crystal, symmetry, case, expt., method, remark, result
CdWN2, P6_3mc, -, -, r2SCAN+SOC, -, calculated band gap 0.00 eV
InAlPSb, R3m, -, -, DFT-r2SCAN, -, formation energy -0.29 eV per atom
GeSi10C, P3m1, -, -, MACE-MPA-0 (machine-learned potential), -, elastic constant C44 40.14 GPa; Poisson's ratio (Hill average) 0.266; Vickers hardness (empirical estimate) 6.686 GPa; longitudinal speed of sound in a polycrystal 7.236 km/s; transverse speed of sound in a polycrystal 4.086 km/s; elastic Debye temperature 506.4 K
Sn3Si4Ge2C3, Cm, -, -, optB86b-vdW, doubtful: it includes the strain energy of another functional's geometry, energy of mixing from SnGe2C and SnSi2C in the R3m structure 43.82 meV/atom
NaICl, P1, -, -, DFT-PBEsol, -, calculated smallest direct gap 1.651 eV
NaSbTe2, R3m, -, -, DFT-PBEsol, -, hole mass (harmonic mean over directions) 0.496 m_e; shear modulus (Hill average) 14.01 GPa; Young's modulus (Hill average) 36.59 GPa; elastic constant C11 56.55 GPa; elastic constant C12 21.12 GPa
Hg3ZnSeTe3, Pmm2, "(001) plane strained biaxially by +2.4%, remaining dimensions unchanged", -, DFT-PBEsol, -, "energy relative to the unstrained cell 10.40 meV/atom; mean in-plane stress, positive in tension 2.089 GPa"
trigonal GST147, -, -, "GeSb4Te7 (amorphous): optical gap 0.5 eV (film, optical transmission)", B1WC, doubtful, calculated band gap 0.78 eV
Zn2Cd3S3Se2, R3m, -, -, r2SCAN+D4, doubtful, mean electronic relative permittivity 6.001; long-wavelength refractive index (mean over directions) 2.450
cubic NO2, Im-3, -, highest zone-centre phonon 1724 cm⁻¹ (Raman), rev-vdW-DF2, without LO-TO splitting, highest zone-center phonon frequency 1785 cm⁻¹
Na2TaBiO6, R3, under an applied pressure of 2 GPa, -, DFT-r2SCAN, -, calculated band gap 1.90 eV
MnRuNiAl, F-43m, uniaxial [001] strain of +0.75%, -, DFT-HSE06, without LO-TO splitting, highest zone-center phonon frequency 302 cm⁻¹
LaAuGa6, P4/mmm, -, -, DFT-r2SCAN, -, volume 19.7 Å³ per atom
LuSF, Cmcm, -, -, DD-RSH-CAM+SOC, -, calculated band gap 3.94 eV
Y4SeS3Te2, C2, -, -, DFT-r2SCAN, -, mean electron effective mass 0.42 electron masses
NbCuSn, P6_3/mmc, -, -, HISS, -, volume 16.8 Å³ per atom
Fr2Na3ICl4, Cm, -, -, DFT-PBEsol, -, mean distance from I to its 2 nearest neighbours 2.974 Å; mean distance from Cl to its 2 nearest neighbours 2.830 Å
CaCd7O8, P3m1, -, -, evGW0@r2SCAN, -, calculated smallest direct gap 1.089 eV
MgAg2GeTe4, I-42m, -, -, GW (G0W0 from r2SCAN), -, calculated band gap 0.90 eV
Sc6O, P-31m, -, -, SevenNet-l3i5 (machine-learned potential), -, bulk modulus 137 GPa
TaWGe2Si2, C2/m, -, -, DFT-PBEsol, -, volume 14.6 Å³ per atom
Ti2TaSn, P4/mmm, -, -, r2SCAN+rVV10, -, formation energy -0.30 eV per atom
Au2AgNiIn2, C2, -, -, DFT (LDA), -, density of states within about 0.2 eV of the Fermi level 0.448 states/eV per atom
LaHg3Al, I4mm, "(001) plane strained biaxially by +1%, remaining dimensions unchanged", -, SevenNet-l3i5 (machine-learned potential), -, lowest optical phonon at the zone centre (negative if imaginary) 10.06 cm⁻¹
LaAgCdP2, P3m1, -, -, vdW-DF-cx, doubtful: it includes the strain energy of another functional's geometry, formation energy -0.70 eV per atom
KLaSe2, P-3m1, -, -, DFT-PBEsol, -, static dielectric constant 13.2
Zr3Rh2AuAl3, P-62m, -, -, rMS-RPBEl, -, volume 17.7 Å³ per atom
TiCuAl2, P4/mmm, -, -, DFT-HSE06, -, lowest optical phonon at the zone centre (negative if imaginary) 158.8 cm⁻¹
Cs2SrCaI2Br4, I4/mmm, -, -, DFT-HSE06, -, volume 43.7 Å³ per atom
Ni4W, I4/m, -, -, GAM, -, density of states within about 0.2 eV of the Fermi level 0.956 states/eV per atom
Sc2BiS, C2/m, -, -, DFT-PBEsol, -, density of states within about 0.4 eV of the Fermi level 0.593 states/eV per atom
ordered SrBr0.75Cl1.25, Pm, "[100], [010] shear strain component = +5.4%", -, DFT-r2SCAN, -, mean distance to the nearest neighbour 2.955 Å; shortest distance from Br to its first shell of neighbours 3.030 Å; longest distance from Br to its first shell of neighbours 3.159 Å